compound  space group  case  theory  remark  V/N [Å³/atom]  observed
Cu2CdSnTe4  I-42m  +3% uniaxial strain along [100]  r2SCAN meta-GGA  -  30.5  -
V₂NbTiN₄  P4/mmm, tetragonal  -  r2SCAN meta-GGA  -  9.5  -
Sr2Pt4AgSb3  P-4m2  -  N12  -  22.2  -
Zr5NiZn4  P4/mmm  +1.6% biaxial strain in the (001) plane  r2SCAN meta-GGA  -  18.1  -
SbTeSe₄  C2/c, monoclinic  (001) in-plane biaxial strain of +1.5%  rev-vdW-DF2  -  27.2  -
Ca2HgO3  P-3m1  -  HSE06 hybrid DFT  -  14.0  -
Mg₄SSe₂Te  C2, monoclinic  -  SevenNet-l3i5 (machine-learned potential)  -  27.5  -
LuBa₂O₃F  P4/nmm, tetragonal  -  HSE06 hybrid DFT  -  18.1  -
InWO₄  P-3m1, trigonal  -  PET-OMat-S (machine-learned potential)  -  19.4  -
InAlS3  P63/mmc  -  PET-MAD-S 1.6 (machine-learned potential)  -  20.7  -
GaPd  Pm-3m, cubic  -  PET-MAD-S 1.6 (machine-learned potential)  -  14.5  GaPd (P213): volume = 14.68 Å³/atom (295 K, diffraction)
RhPtAgAl  F-43m  -  PET-OMat-S (machine-learned potential)  -  15.4  -
Cu₅Sn₂S₇  C2, monoclinic  (100) in-plane biaxial strain of +2.4%  WC  -  19.7  unstrained Cu5Sn2S7 (C2): volume = 19.59 Å³/atom (293 K, diffraction)
Ge₂MoTe₄  C2/m, monoclinic  -  DFT-LDA  doubtful: it relaxed to a cell whose proportions differ from the given one's by over 8%  25.4  -
MoWSn₂S₈  P3m1, trigonal  -  r2SCAN+rVV10  -  20.2  -
TaRuCo2  P4/mmm  -  DFT (PBEsol)  -  12.5  -
SrBaSb₂O₆  Cm, monoclinic  -  DFT (PBEsol)  -  14.7  -
WFeSr₂Se₆  Fm-3m, cubic  -  r2SCAN meta-GGA  -  25.0  -
Hf3PtSe7Te  P3m1  -  rev-vdW-DF2  -  24.8  -
MoTi₇  P4/mmm, tetragonal  -  r2SCAN meta-GGA  -  17.0  -
TaW5Mo  Fmm2  -  r2SCAN meta-GGA  -  16.1  -
MoPt₂SnTe₈  P2/m, monoclinic  -  r2SCAN+rVV10  -  27.1  -
MnCoPtAl  F-43m  -1% biaxial strain in the (110) plane  SevenNet-l3i5 (machine-learned potential)  -  13.2  -
keatite (SiO₂)  P4₃2₁2, tetragonal  -1.5% strain applied along the [110] axis  Vashishta (force field)  -  13.6  unstrained SiO2 (P43212): volume = 13.22 Å³/atom (293 K, diffraction)